Calculations on orthorhombic AgInSn (Amm2) with PBEsol yield an atomic volume of 22.4 Å³ per atom.
With PET-OMat-S (machine-learned potential), we obtain for Ti4Co3IrSb4 (P-43m) a polycrystalline transverse sound velocity of 2.925 km/s and an elastic-constant Debye temperature T_D of 371.7 K.
With PBEsol, we obtain for monoclinic ordered HgAl0.5In1.5Se4 (C2) an average nearest-neighbor distance around In (CN = 4) of 2.605 Å and an average nearest-neighbor distance around Al (CN = 4) of 2.418 Å.
Calculations on tetragonal ordered Hf0.5Zr0.5Si0.5Ge0.5O4 (I-4m2) with MACE-MPA-0 (machine-learned potential) yield a c44 of 82.09 GPa, a Γ-point frequency of the computational cell's topmost phonon branch of 921.0 cm⁻¹, a mixing enthalpy with respect to I-4m2 HfZrSi2O8 and I-4m2 HfZrGe2O8 of 3.912 meV/atom, a ν_VRH of 0.313, a polycrystalline P-wave velocity of 7.241 km/s and a polycrystalline transverse sound velocity of 3.776 km/s.
Calculations on a freestanding sheet of Janus SnSSe (2 layers) with HSE06@PBE yield a theoretical direct gap E_g,dir of 1.883 eV.
With PBEsol, we obtain for Zn substituting for Pt in Pt (Fm-3m) (1 in 27) a density of states within about 0.4 eV of the Fermi energy of 1.334 states/eV per atom.
With r2SCAN, we obtain for monoclinic ordered CaHf0.5Zr0.5Te3 (P2_1/c) (remark: doubtful: it includes the strain energy of another functional's geometry) a mixing enthalpy with respect to Pnma CaHfTe3 and Pnma CaZrTe3 of -0.492 meV/atom.
With PBEsol, we obtain for Ti3SiO8 (Immm) an effective mass of electrons of 1.20 m_e.
In experiments on In0.4Ga0.6N (alloy, P63mc), the band gap is 2.05 eV (film, optical transmission). With PBE, we obtain for a neutral vacant N site (VN) (site 2 of 3) in monoclinic ordered In0.4Ga0.6N (C2) (30-atom cell) a theoretical widest gap in the density of states around E_F of 1.754 eV and a theoretical energy gap between occupied and unoccupied states of 0.000 eV.
Calculations on the (110) facet of tetragonal ordered Mg0.5Cd0.5Se (I-42d) (10.6 Å film) with r2SCAN yield a valence band maximum below the vacuum level of 6.29 eV.
Calculations on monoclinic ordered GaSe0.625S0.375 (Cm) with r2SCAN+D3(BJ) yield a theoretical widest gap in the density of states around E_F of 1.481 eV and a theoretical energy gap between occupied and unoccupied states of 1.481 eV.
As measured, BN (cubic, F-43m) has an electron affinity of -0.3 eV. With revTPSS, we obtain for the (10-10) surface of w-BN (P63mc) (6.6 Å film) an electron affinity χ of 1.06 eV.
With PBEsol, we obtain for BaSrTiSnO6 (I-4) (remark: doubtful: the cell and its end members may not have kept one structure) a mixing enthalpy with respect to I4/m Sr2TiSnO6 and I4/m Ba2TiSnO6 of 9.008 meV/atom.
With PBE+D3(BJ), we obtain for a neutral Te vacancy in HfSeTe (P3m1) (27-atom cell) an average outward displacement of the defect's nearest neighbors of 0.282 Å and a maximum host-atom displacement of 0.287 Å.
With MACE-MPA-0 (machine-learned potential), we obtain for a substitutional Mn dopant (MnCu) in copper (1 in 27) an energy of substitution of 0.30 eV.
With PBE+D3, we obtain for a freestanding sheet of rhombohedral BiSbTe3 (R3m) (2 layers) (remark: doubtful) an electron affinity χ of 4.31 eV.
Calculations on ZrSnTe4 (P2/m) with PBE+D3(BJ) yield a density of states within about 0.2 eV of the Fermi energy of 0.468 states/eV per atom.
Calculations on monoclinic NbWSe4 (Cm) with PBE+D3(BJ) yield an atomic volume of 20.2 Å³ per atom.
With HSE06, we obtain for the (11-20) facet of rhombohedral CdMnS2 (R3m) (8.2 Å film) (remark: not the ground state) an electron affinity χ of 3.64 eV.
With PBEsol, we obtain for the (11-20) facet of trigonal Ga2AlN3 (P3m1) (6.3 Å film) a valence band maximum below the vacuum level of 5.83 eV.
Calculations on the (11-20) surface of InBNP (P3m1) (8.4 Å film) with HSE03 yield a theoretical direct gap E_g,dir of 0.924 eV.
Calculations on a freestanding sheet of chromium trichloride with PBEsol yield a highest spin magnetic moment among all atomic sites of 2.697 μB.
Calculations on the (11-20) surface of In2CTe (R3m) (3.9 Å film) with PBEsol yield a theoretical band gap of 1.11 eV.
Calculations on the (11-20) surface of MgZn2Te3 (P3m1) (8.7 Å film) with r2SCAN yield an avg. NN distance r_NN of 2.630 Å, a slab thickness d between the centres of the outermost atoms of 7.330 Å and a shortest interatomic distance of 2.582 Å.
With PBE, we obtain for Hf substituting for La (site 3 of 4) in La4Y2O9 (P3m1) (1 in 12) a net spin magnetization integrated over the cell of 1 μB and a highest spin magnetic moment among all atomic sites of 0.101 μB.
Calculations on the (010) facet of monoclinic ordered Na0.5Li0.5SbSe2 (Cm) (14.3 Å film) with LDA (remark: doubtful: it includes the strain energy of another functional's geometry) yield a surface energy σ of 0.34 J m-2.
Calculations on monoclinic ordered SnS1.5Se0.5 (Cm) with r2SCAN+D3(BJ) yield a mean spacing of neighbouring layers of 6.029 Å.
Calculations on the (11-20) facet of rhombohedral yttrium orthoaluminate (R-3c) (5.3 Å film) with PBE yield an electron affinity χ of 2.30 eV.
With PBE, we obtain for the (111) facet of vacancy-ordered double perovskite Rb2WCl6 (Fm-3m) (22.7 Å film) (remark: doubtful: it includes the strain energy of another functional's geometry) a surface energy σ of 0.10 J m-2.
Calculations on the (11-20) surface of MnBi (P63/mmc) (8.3 Å film) with LDA yield an avg. NN distance r_NN of 2.725 Å, a slab thickness d between the centres of the outermost atoms of 6.372 Å and a shortest interatomic distance of 2.722 Å.
Calculations on a freestanding sheet of hexagonal tungsten dioxide (P6_3/mmc) (4 layers) with PBE0@PBE yield a theoretical band gap of 2.51 eV.
Calculations on the (100) surface of TiTaS2 (Imm2) (8.2 Å film) with PBEsol (remark: doubtful: it includes the strain energy of another functional's geometry) yield a surface energy σ of 1.83 J m-2.